Computed values

## Mg₂Cd₂STe₃ (Cm), at a pressure of 1.5 GPa
r2SCAN results
volume: 30.5 Å³/atom

## InCu2Sb (R-3m)
MS0 results
volume: 18.6 Å³/atom

## MgCdO₂ (R3m)
PBEsol results
shear modulus (Hill average): 28.36 GPa
Young's modulus (Hill average): 78.25 GPa
elastic constant C11: 149.5 GPa
elastic constant C12: 78.64 GPa
elastic constant C13: 80.47 GPa

## FeO (iron(II) oxide) (Cmc2₁), same cell size and shape as CoO
r2SCAN results
density of states within about 0.4 eV of the Fermi level: 0.532 states/eV per atom
highest zone-centre vibration of the computed cell: 427.3 cm⁻¹
largest spin moment on one atom: 3.479 μB
experiment: FeO (Fm-3m): ordered moment = 4.03 μB (for Fe, for the composition Fe₀.₉₉O, at 8 K, by neutron diffraction, on a powder)